Calculated properties

Formula; Symmetry; Case; Functional; Remark; Result; measured
GaPb2SbO6; P4/mmm, no. 123; -; PBE; without LO-TO splitting; highest optical phonon frequency at Γ 663 cm⁻¹; -
WO3; Cmcm, no. 63; -1% strain applied along the [100] axis; PBEsol; -; calculated lowest direct band-gap energy E_dir 1.534 eV; unstrained WO3 (P21/c): smallest direct gap = 3.5 eV (direct optical gap, photoelectrochemical)
antiperovskite MgCCo3; -; -; PBEsol; -; "electronic DOS in a window of about ±0.2 eV centered on the Fermi energy 0.694 states/eV per atom; spin polarization P close to the Fermi level -52.26 %; highest spin moment of any atom 0.371 μ_B; orientationally averaged unscreened plasma frequency 2.853 eV; ⟨ρλ⟩ (orientational average) 15.64 10⁻¹⁶ Ω m²"; -
Mg3H4O5; P-3m1; -; rev-vdW-DF2; -; calculated lowest direct band-gap energy E_dir 3.911 eV; -
rutile MoO2; -; initial symmetry P21/c; PBEsol; -; V/N 11 A^3/atom; volume = 11.02 Å³/atom (diffraction)
RbBe2BO3F2; R32; on the lattice of CsBe2BO3F2; PBEsol; -; ε(0) 6; -
L12 Cu3Au; -; (001) in-plane biaxial strain of +1.6%; EAM (force field); -; V/N 13 A^3/atom; unstrained Cu3Au (Pm-3m): volume = 13.08 Å³/atom (diffraction)
TaAsO5; Pnma, no. 62; +2.4% shear, axes [100] and [001]; HSE06@PBE; -; calculated energy band gap 4.9 eV; -
Ag3Al; I4/mmm; on the lattice of Hg3Al; PBEsol; -; "average distance from each atom to its closest neighbor 2.990 angstrom; average nearest-neighbor distance at the 12-coordinate Ag site 3.152 angstrom"; -
W2Mo; Fmmm; -; PBEsol; -; V/N 16 A^3/atom; -
ZnSnSSe; R3m, no. 160; -; LDA; without LO-TO splitting; highest optical phonon frequency at Γ 330 cm⁻¹; -
FeGaO3; R32; -; HSE06; not the ground state; highest spin moment of any atom 4.011 μ_B; FeGaO3 (Pna21): ordered moment = 4.5 μB (for Fe, Fe2 site)
Hf3ZrO8; I-42m; -; PBE; -; lowest optical phonon frequency at Γ (imaginary shown as negative) 37.32 cm⁻¹; -
MnMgO2; R-3m, no. 166; -; PET-OMat-S (machine-learned potential); not the ground state; V/N 11 A^3/atom; -
rock-salt AgF; Fm-3m, no. 225; +2.4% strain along the [001] axis, no transverse cell relaxation; PBEsol; -; average electron speed at the Fermi level 2.277 10⁵ m/s; -
GaCaLi; P-6m2, no. 187; -; r²SCAN+SOC; -; calculated energy band gap 0.0 eV; -
WK2Cl6; Fm-3m, no. 225; (001) in-plane biaxial strain of -0.5%; rev-vdW-DF2; -; electronic DOS in a window of about ±0.2 eV centered on the Fermi energy 1.113 states/eV per atom; -
Bi2Cs3Br9 perovskite; -; -; HSE06@PBE; -; calculated energy band gap 3.1 eV; band gap = 2.5 eV
Pt3GeSe4; -; 2D sheet; HSEsol; -; calculated energy band gap 0.9 eV; -
Ge3Si5; Amm2, no. 38; +2% biaxial (100) strain at constant perpendicular cell length; PBEsol; without LO-TO splitting; highest optical phonon frequency at Γ 459 cm⁻¹; -
Hf2SnBaO6; Pmm2, no. 25; -; PBEsol; -; "shear modulus (VRH average) 74.17 GPa; polycrystalline Young's modulus (Hill) 191.7 GPa; polycrystalline Poisson's ratio ν (Hill average) 0.292; polycrystalline longitudinal elastic wave velocity v_l 5.511 km s⁻¹; transverse acoustic velocity v_T in polycrystalline form 2.985 km s⁻¹"; -
TaSiC2; P3m1; -; rev-vdW-DF2; -; V/N 12 A^3/atom; -
Cd2Li2NP; R3m, no. 160; -; SevenNet-0 (machine-learned potential); -; lowest optical phonon frequency at Γ (imaginary shown as negative) 74.67 cm⁻¹; -
Ge2N2O; Imm2, no. 44; +3% strain applied along the [010] axis; HSE06@PBE; -; calculated lowest direct band-gap energy E_dir 3.888 eV; -